{"compound": "rhombohedral Ru2PdNi2Si10", "space_group": "R3m", "method": "PBEsol", "volume [Å³/atom]": 14.3}
{"compound": "orthorhombic ordered Ga0.5Al0.5N", "space_group": "Pmn21", "method": "MACE-MPA-0 (machine-learned potential)", "volume [Å³/atom]": 11.2}
{"compound": "rhombohedral Ga2O3", "space_group": "R-3", "method": "PBEsol", "volume [Å³/atom]": 10.2, "lab value": "Ga2O3 (C2/m): volume = 10.44 Å³/atom (273 K, diffraction)"}
{"compound": "NaCl-type SrO", "method": "r2SCAN", "volume [Å³/atom]": 17.3, "lab value": "volume = 17.19 Å³/atom (298 K, diffraction)"}
{"compound": "SnGe2Si5", "space_group": "P3m1", "system": "at 4 GPa", "method": "GFN1-xTB (tight binding)", "volume [Å³/atom]": 22.5}
{"compound": "monoclinic Ga5AlN6", "space_group": "Cm", "system": "at 2.5 GPa", "method": "GFN1-xTB (tight binding)", "volume [Å³/atom]": 12.5}
{"compound": "cubic AlCNi3", "space_group": "Pm-3m", "method": "PBE", "volume [Å³/atom]": 10.7}
{"compound": "trigonal CuGeSb2Te5", "space_group": "P3m1", "method": "rev-vdW-DF2", "volume [Å³/atom]": 28.2}
{"compound": "Ni6MoSi6", "space_group": "P6/mmm", "system": "-1.2% biaxial strain in the (0001) plane", "method": "PBE", "volume [Å³/atom]": 11.7}
{"compound": "TlGaSeTe", "space_group": "P-6m2", "system": "-2.25% uniaxial strain along [1-100]", "method": "PET-OMat-S+D3(BJ) (machine-learned potential)", "volume [Å³/atom]": 29.4}
{"compound": "wurtzite AlAs", "method": "PBE+D3", "volume [Å³/atom]": 23.2, "lab value": "AlAs (F-43m): volume = 22.67 Å³/atom (diffraction)"}
{"compound": "hexagonal MoPb2", "space_group": "P6222", "method": "r2SCAN", "volume [Å³/atom]": 22.1}
{"compound": "monoclinic W2Mo2S3Se5", "space_group": "Pm", "method": "PBE+D3(BJ)", "volume [Å³/atom]": 18.9}
{"compound": "orthorhombic Ta2Nb3C2N3", "space_group": "Amm2", "system": "+2.4% biaxial strain in the (001) plane", "method": "r2SCAN", "volume [Å³/atom]": 11.5}
{"compound": "trigonal W2V2S7Te", "space_group": "P3m1", "method": "PBE+D3(BJ)", "volume [Å³/atom]": 17.7}
{"compound": "monoclinic Ir2Ni2SiGe3", "space_group": "Pm", "method": "AM05", "volume [Å³/atom]": 13.9}